DFT results

Within DFT-r2SCAN, the (100) surface of Ag2NiSn [P4/nmm] (8.3 Å film) is found to have a vacuum work function of 4.38 eV.
Within DFT-r2SCAN, the (100) face of Au3In [Pmmn] (4.7-Å-thick slab) is found to have a vacuum work function of 4.60 eV.
Within DFT-PBEsol, the (010) face of TaNb3O8 [Cmmm] (3.5-Å-thick slab) is found to have a vacuum work function of 5.49 eV.
The (11-20) face of Ca2N (calcium subnitride) [R-3m] (9.0-Å-thick slab) was studied in PBE+D3(BJ), where its vacuum work function equals 2.35 eV. When Ca2N (R-3m) is measured, the work function is 2.6 eV (plane perpendicular to the anionic electron layer).
Within rev-vdW-DF2, an atomically thin sheet of HfTiS2Se2 is found to have a vacuum work function of 5.57 eV.
A sheet of graphite (C) [P63/mmc] (3 layers) was studied in DFT (LDA), where its vacuum work function equals 4.53 eV. Experimentally, C (graphene, P63/mmc) has a work function of 4.39 eV (monolayer, threshold X-PEEM).
The (001) face of B20 nickel monosilicide [P213] (6.7-Å-thick slab) was studied in DFT (LDA), where its vacuum work function equals 4.75 eV. In the lab, NiSi (Pnma) shows a work function of 4.84 eV.
P substituting for S in a sheet of MoS2 (1 in 24) was studied in DFT-PBEsol (remark: doubtful), where its vacuum work function equals 5.88 eV.
Within DFT-PBE, the (0001) face of Ni2Ga3 [P-3m1] (4.9-Å-thick slab) is found to have a vacuum work function of 4.59 eV.
Within rev-vdW-DF2, a sheet of tetragonal FeTe [P4/nmm] (1 layer) is found to have a vacuum work function of 4.43 eV. Experimentally, FeTe (P4/nmm) has a work function of 4.43 eV (film, 10 layers, (001) face, UPS).
Within DFT-PBE, the (010) face of NiCu5 [C2/m] (7.5-Å-thick slab) is found to have a vacuum work function of 4.50 eV.
As substituting for O (next to 1 S) in a sheet of HfZrSeS3O2 (under -2% of biaxial strain in its plane, 25% As) was studied in DFT-PBE (remark: doubtful), where its vacuum work function equals 5.05 eV.
A (001) film of MoSi2 (about 8 Å thick, with As for the outermost Si) was studied in rSCAN, where its vacuum work function equals 4.81 eV.
A (010) surface slab of HfNi (around 15 angstroms thick, outermost hafnium swapped out for zirconium) was studied in DFT-PBE, where its vacuum work function equals 3.61 eV.
Within r2SCAN+D4, a Sb substitutional on Te (SbTe) in a sheet of CuTe (copper(II) telluride) (substitution level 1/16) is found to have a vacuum work function of 4.70 eV.
Within DFT-PBEsol, a (001) film of FeB (about 8 Å thick, with Co for the outermost Fe) is found to have a vacuum work function of 5.06 eV.
Within vdW-DF-C09, the (0001) face of hexagonal close-packed elemental silver (9.5-Å-thick slab) is found to have a vacuum work function of 4.64 eV. In experiments on Ag (phase not stated), the work function is 4.26 eV (polycrystal, not well substantiated, photoelectric).
An atomically thin sheet of PbSiAs2 [R3m] (2 layers thick) was studied in r2SCAN+D3(BJ) (remark: doubtful), where its vacuum work function equals 3.62 eV.
Within DFT-PBEsol, the (010) face of B33 ZrNi (9.9-Å-thick slab) is found to have a vacuum work function of 3.66 eV.
The (110) face of Li2AgAl [F-43m] (4.4-Å-thick slab) was studied in DFT-PBE, where its vacuum work function equals 3.33 eV.
The (001) surface of PdSe2 [Pa-3] (9.4 Å film) was studied in DFT-PBE, where its vacuum work function equals 4.85 eV. Experiment gives PdSe2 (puckered pentagonal layered, Pbca) a work function of 4.88 eV (film, 20 layers, Kelvin probe force microscopy).
The (110) face of B2 CoFe (8.0-Å-thick slab) was studied in DFT-PBE, where its vacuum work function equals 4.86 eV.
A (101) surface slab of CuO (copper(II) oxide) (approximately 8 Å thick) was studied in DFT-r2SCAN, where its vacuum work function equals 5.50 eV.
The (010) face of modderite (cobalt monoarsenide) (5.2-Å-thick slab) was studied in DFT-PBE, where its vacuum work function equals 4.80 eV.